Computed values

With r²SCAN, we obtain for KNbO3 in P4mm a calculated smallest direct gap of 2.886 eV.
With MN12-SX, we obtain for ZrS3 in Cmcm (+0.5% uniaxial strain along [001]) a calculated smallest direct gap of 2.050 eV. Experiment gives unstrained ZrS3 (ZrSe3 type, P21/m) a smallest direct gap of 2.57 eV (single crystal, E perpendicular to b, optical absorption).
With MN15, we obtain for ordered Sc0.6Al0.2Ga0.2N in Imm2 a calculated smallest direct gap of 3.878 eV.
Calculations on Se in Pnnm with rev-vdW-DF2 yield a calculated smallest direct gap of 1.010 eV. Experiment gives Se (P3221) a smallest direct gap of 1.95 eV (at an unstated temperature).
With GGA-PBEsol, we obtain for LaSn2BiO6 in R-3 a calculated smallest direct gap of 1.317 eV.
With LC-ωPBE, we obtain for Zn4AlGaO7 in P63/mmc (-1.5% biaxial strain in the (0001) plane) a calculated smallest direct gap of 8.776 eV.
With HSE, we obtain for Hg2ZnSTe2 in I-4m2 a calculated smallest direct gap of 0.629 eV.
Calculations on B-type Y2O3 (at 5 GPa) with LDA yield a calculated smallest direct gap of 4.185 eV. Experiment gives Y2O3 (bixbyite, Ia-3) at ambient pressure a band gap of 5.5 eV.
Calculations on In6WO12 in R-3 (+2.4% uniaxial strain along [0001]) with TPSS yield a calculated smallest direct gap of 2.032 eV.
Calculations on Ag3CuS2 in I41/a with HSE yield a calculated smallest direct gap of 2.032 eV and a median energy of the optical transitions of 4.977 eV. In the lab, Ag3CuS2 (I41/amd) shows an optical gap of 1.05 eV (at room temperature, by diffuse reflectance, on a powder).
Calculations on SrY2Se4 in P2/m with LDA yield a calculated smallest direct gap of 1.111 eV.
With HSE06+D3, we obtain for ordered ZrSnS3.5Se0.5 in P3m1 a calculated smallest direct gap of 2.027 eV.
Calculations on Mg2SiO4 in I4/mmm with B3LYP yield a calculated smallest direct gap of 6.559 eV. Experiment gives Mg2SiO4 (forsterite, Pnma) a band gap of 8.4 eV (single crystal).
With HSE, we obtain for AuCd2AlTe4 in I-42m (on the lattice of AgCd2AlTe4) a calculated smallest direct gap of 1.194 eV.
With HSE, we obtain for Cs2ScAgCl6 in Fm-3m a calculated smallest direct gap of 5.116 eV and a hole mass (harmonic mean over directions) of 0.868 m_e.
Calculations on In6S7 in P21/m (-0.75% biaxial strain in the (001) plane) with r²SCAN yield a calculated smallest direct gap of 0.437 eV. As measured, unstrained In6S7 (P21/m) has a band gap of 0.75 eV (intrinsic dark conductivity).
Calculations on Sr2V2O7 in Cmcm with HSE yield a calculated smallest direct gap of 2.448 eV. When Sr2V2O7 (P-1) is measured, the band gap is 2.97 eV (powder, UV-visible absorption edge).
Calculations on CsAlS2 in C2/c (on the lattice of CsAlSe2) with PBEsol+D3(BJ) yield a calculated smallest direct gap of 2.871 eV.
With HSE, we obtain for La2TiN2Se2 in I4/mmm a calculated smallest direct gap of 1.010 eV.
Calculations on HgPbZnCdS4 in Cm with GLLB-SC yield a calculated smallest direct gap of 2.363 eV.
Calculations on C14H14B2N2O12Pt in P-1 (at 6 GPa) with HSE06+D3(BJ) yield a calculated smallest direct gap of 2.497 eV.
Calculations on Ruddlesden-Popper Ba2ZrO4 (+3% uniaxial strain along [001]) with GGA-PBEsol yield a calculated smallest direct gap of 3.282 eV.
Calculations on C4F6 in R-3m with r²SCAN yield a calculated smallest direct gap of 6.577 eV.
With TASK, we obtain for NaCuCdS2 in P3m1 (at 3 GPa) a calculated smallest direct gap of 1.346 eV.
Calculations on Cd2SeTe in P-4m2 (+3% uniaxial strain along [100]) with GGA-PBEsol yield a calculated smallest direct gap of 0.358 eV.
With r²SCAN, we obtain for Pb3S2Te in P-3m1 a calculated smallest direct gap of 0.636 eV.
With HSE, we obtain for ordered KPt2Se0.5S2.5 in Cm (on the lattice of Rb2Pt4SeS5) a calculated smallest direct gap of 2.211 eV.
Calculations on SnI2 in Pnma with evGW@r²SCAN yield a calculated smallest direct gap of 3.170 eV. Experimentally, SnI2 (layered 2H-PbI2 type (1T) monolayer, P-3m1) has a band gap of 2.94 eV (monolayer, film, scanning tunnelling spectroscopy).
With HSE, we obtain for HgSb2SeSCl2 in Cm (-1% biaxial strain in the (100) plane) a calculated smallest direct gap of 1.894 eV.
Calculations on AsH4Br in P4/nmm (on the lattice of PH4Br) with r²SCAN+D3(BJ) yield a calculated smallest direct gap of 4.490 eV.
Calculations on Sr3WO6 in C2/m with HSE yield a calculated smallest direct gap of 4.587 eV, a hole mass (harmonic mean over directions) of 2.431 m_e and a median energy of the optical transitions of 9.591 eV.
Calculations on ordered CdS0.2Se0.2Te0.6 in Cm (+4.5% biaxial strain in the (001) plane, other dimensions held) with HSE yield a calculated smallest direct gap of 1.085 eV and a mean in-plane stress, positive in tension of 3.584 GPa.